| Compound | Symmetry | System | Method | Remark | Result | measured |
|---|---|---|---|---|---|---|
| AuMg$_7$ | #225 | Mn atom occupying a Mg lattice site (next to 12 Mg), 1/56 substitution | r2SCAN meta-GGA | - | lattice parameter a 8.698 Å; mean dopant-site bond length (CN = 12) 3.009 Å; change in average atomic volume -0.623 % | - |
| Be3Mn4Si3O12S | P-43n | - | HSE06 hybrid DFT | not the ground state | lattice parameter a 8.292 Å; density 3.233 g/cm^3; mean nearest-neighbour distance 1.741 Å; mean interatomic distance between sulfur and its 4 nearest neighbouring atoms 2.462 Å | a = 8.294 Å (helvine), density 3.25 g/cm³ (helvine, calculated from X-ray cell) |
| GaO$_2$Pd | #194 | Si atom occupying a Ga lattice site, 25% Si doping | r2SCAN meta-GGA | - | lattice parameter a 2.899 Å; c 12.29 Å; mean dopant-site bond length (CN = 6) 1.879 Å; change in average atomic volume -1.450 % | - |
| In$_2$Mg | #8 | - | r2SCAN meta-GGA | - | lattice parameter a 11.62 Å; b-axis lattice constant 3.417 Å; c 7.631 Å; density 5.774 g/cm^3; mean nearest-neighbour distance 3.119 Å; lattice angle β of the conventional cell 105.4 deg | - |
| Nb$_2$PtTi | #131 | Fe atom occupying a Pt lattice site, 1/8 substitution | r2SCAN meta-GGA | - | lattice parameter a 5.115 Å; c 5.110 Å; mean dopant-site bond length (CN = 12) 2.807 Å; change in average atomic volume -0.824 % | - |
| In$_4$Pd$_5$Zr | #123 | - | DFT (PBEsol) | - | lattice parameter a 3.331 Å; c 15.75 Å; density 10.29 g/cm^3; mean nearest-neighbour distance 2.816 Å; separation of the closest pair of atoms 2.790 Å | - |
| Ba$_2$O$_6$SrTe | #148 | Rb atom occupying a Sr lattice site, 1/4 substitution | r2SCAN meta-GGA | - | lattice parameter a 6.182 Å; c 14.74 Å; mean dopant-site bond length (CN = 6) 2.571 Å; change in average atomic volume 2.218 % | - |
| CuH$_4$O$_4$P$_2$ | #14 | Si atom occupying a P lattice site, 12.5% Si doping | r2SCAN+D3(BJ) | - | lattice parameter a 7.039 Å; b-axis lattice constant 5.275 Å; c 6.131 Å; mean dopant-site bond length (CN = 4) 1.558 Å; change in average atomic volume -0.481 % | - |
| zinc tungstate | #14 | - | HSE06 hybrid DFT | - | lattice parameter a 5.566 Å; b-axis lattice constant 4.697 Å; c 5.546 Å; density 7.768 g/cm^3; mean nearest-neighbour distance 1.903 Å; lattice angle β of the conventional cell 112.6 deg | ZnWO4 (wolframite, P2/c): density 7.872 g/cm³ (298 K, X-ray diffraction) |
| Nb3S5 | P1 | - | r2SCAN meta-GGA | - | lattice parameter a 5.837 Å; b-axis lattice constant 7.149 Å; c 7.918 Å | - |
| AgCsKSb | #40 | - | DFT (PBEsol) | - | lattice parameter a 6.473 Å; b-axis lattice constant 8.334 Å; c 10.99 Å | - |
| AgAl$_3$Ti$_2$ | #156 | - | r2SCAN meta-GGA | - | lattice parameter a 2.923 Å; c 13.52 Å; density 4.723 g/cm^3; mean nearest-neighbour distance 2.797 Å; separation of the closest pair of atoms 2.778 Å | - |
| rock-salt scandium monosulfide | #225 | Li atom occupying a Sc lattice site, 6.25% Li doping | r2SCAN meta-GGA | - | lattice parameter a 5.214 Å; mean dopant-site bond length (CN = 6) 2.585 Å; change in average atomic volume -0.178 % | - |
| Fe$_3$Ga$_2$ | #166 | - | DFT (PBEsol) | - | lattice parameter a 4.040 Å; c 12.77 Å; density 8.472 g/cm^3; mean nearest-neighbour distance 2.444 Å; separation of the closest pair of atoms 2.414 Å | - |
| Mn3Al4 | I4/mmm | Zn substituting for Mn (8-fold site), 1 in 15 | r2SCAN meta-GGA | doubtful: the cells may be in different spin or electronic states, so their differences needn't come from the stated change | lattice parameter a 3.129 Å; c 20.66 Å; mean dopant-site bond length (CN = 8) 2.662 Å; change in average atomic volume -0.078 % | - |
| Hf3Ge | P1 | - | r2SCAN meta-GGA | - | lattice parameter a 5.431 Å; b-axis lattice constant 8.199 Å; c 8.199 Å | - |
| Al$_2$BaMgSi | #44 | - | r2SCAN meta-GGA | - | lattice parameter a 4.592 Å; b-axis lattice constant 4.632 Å; c 11.13 Å | - |
| N$_3$Sr$_2$Ta | #15 | - | HSE06 hybrid DFT | - | lattice parameter a 6.020 Å; b-axis lattice constant 11.27 Å; c 12.59 Å; density 6.197 g/cm^3; mean nearest-neighbour distance 2.143 Å; lattice angle β of the conventional cell 92.15 deg | a = 5.984, b = 11.283, c = 12.581 Å (powder, diffraction, on the paper's own axes) |
| Al$_2$CMo$_3$ | #213 | Zn atom occupying an Al lattice site, 1/16 substitution | r2SCAN meta-GGA | - | lattice parameter a 6.852 Å; change in average atomic volume -0.032 % | - |
| CuC$_2$NH$_2$Br | - | isolated sheet | r2SCAN meta-GGA | - | lattice parameter a 3.843 Å; b-axis lattice constant 8.534 Å; height difference Δz between the highest and lowest atoms 4.009 Å | - |
| modified-fluorite ruthenium dioxide | - | N atom occupying an O lattice site, 1/32 substitution | r2SCAN meta-GGA | - | lattice parameter a 4.840 Å; mean dopant-site bond length (CN = 3) 1.920 Å; change in average atomic volume 0.112 % | - |
| MgZr$_2$ | #12 | Hf atom occupying a Zr lattice site, 1/24 substitution | r2SCAN meta-GGA | - | lattice parameter a 5.600 Å; b-axis lattice constant 3.237 Å; c 7.992 Å; mean dopant-site bond length (CN = 12) 3.188 Å; change in average atomic volume -0.152 % | - |
| CoCrV$_2$ | #123 | - | r2SCAN meta-GGA | doubtful | lattice parameter a 2.909 Å; c 5.719 Å; density 7.304 g/cm^3; mean nearest-neighbour distance 2.500 Å; mean interatomic distance between vanadium and its 14 nearest neighbouring atoms 2.671 Å | - |
| beta-MoB2 | R-3m | Cl substituting for B (site 2 of 2), 1 in 16 | r2SCAN meta-GGA | - | lattice parameter a 3.039 Å; c 22.21 Å; mean dopant-site bond length (CN = 3) 2.198 Å; change in average atomic volume 8.201 % | - |